Simulation summary

Ca2GaSbO6 [P21/c]
functional: DFT-HSE06
theoretical E$_g$^dir: 4.40 eV
theoretical fundamental gap including spin–orbit effects: 4.28 eV

tetragonal KNdTe$_4$ [P4/nbm, no. 125]
functional: DFT-HSE06
remark: 4f levels left out
theoretical E$_g$^dir: 1.58 eV

monoclinic SrP$_2$ [P2$_1$/c, no. 14]
functional: DFT-HSE06
theoretical E$_g$^dir: 1.72 eV
theoretical fundamental gap including spin–orbit effects: 1.44 eV
mass density: 3.39 g/cm³
formation energy ΔE$_{cp}$ relative to the most competing phases: 1 meV/atom
measured: smallest direct gap = 1.5 eV (UV-vis spectroscopy), band gap = 1.3 eV (UV-vis spectroscopy)

tetragonal Ge$_2$BAs [I$\bar{4}$2d, no. 122]
functional: DFT-HSE06
theoretical E$_g$^dir: 0.75 eV
theoretical fundamental gap including spin–orbit effects: 0.57 eV

orthorhombic MgTa$_2$O$_6$ [Pbcn, no. 60]
functional: PBE0
theoretical E$_g$^dir: 6.70 eV
mass density: 7.83 g/cm³
measured: MgTa2O6 (P42/mnm): band gap = 4.28 eV (absorption edge in optical transmission)

SrTe3O8 [P42/m]
functional: HSE06+D3
theoretical E$_g$^dir: 3.98 eV
theoretical fundamental gap including spin–orbit effects: 3.89 eV
mass density: 6.45 g/cm³
formation energy ΔE$_{cp}$ relative to the most competing phases: -39 meV/atom

zinc-blende Ge$_{0.5}$Si$_{0.5}$
functional: DFT-HSE06
theoretical E$_g$^dir: 2.54 eV

ScAl3N4 [Pm]
functional: DFT-HSE06
theoretical E$_g$^dir: 5.09 eV

R-Nb$_2$O$_5$ [C2/m, no. 12]
functional: DFT-HSE06
theoretical E$_g$^dir: 4.44 eV
theoretical fundamental gap including spin–orbit effects: 3.72 eV
measured: Nb2O5 (amorphous): band gap = 3.4 eV; Nb2O5 (orthorhombic, Pbam): band gap = 3.5 eV

orthorhombic AgCuS [Pnma, no. 62]
functional: DFT-HSE06
theoretical E$_g$^dir: 1.23 eV
theoretical fundamental gap including spin–orbit effects: 1.23 eV
measured: AgCuS (room-temperature orthorhombic (beta), Cmc21): band gap = 0.9 eV (optical diffuse reflectance)

monoclinic Ca$_2$Nd$_2$NiMnO$_8$ [P2$_1$, no. 4]
functional: DFT-r2SCAN
remark: 4f levels left out
theoretical E$_g$^dir: 1.61 eV
theoretical fundamental gap including spin–orbit effects: 1.59 eV

monoclinic Sb$_4$(PO$_4$)$_3$(SO$_4$) [Cm, no. 8]
functional: DFT-HSE06
theoretical E$_g$^dir: 2.51 eV

orthorhombic MnFe$_3$O$_5$ [Cmcm, no. 63]
functional: r²SCAN+U+rVV10
theoretical E$_g$^dir: 1.24 eV

β-GaSe
functional: DFT-HSE06
theoretical E$_g$^dir: 1.71 eV
measured: smallest direct gap = 1.97 eV (powder, diffuse reflectance)

DyCuOSe [P4/nmm]
functional: DFT-HSE06
remark: 4f levels left out
theoretical E$_g$^dir: 2.40 eV

pyrochlore Y2Ti2O7 [Fd-3m]
functional: DFT-HSE06
theoretical E$_g$^dir: 4.53 eV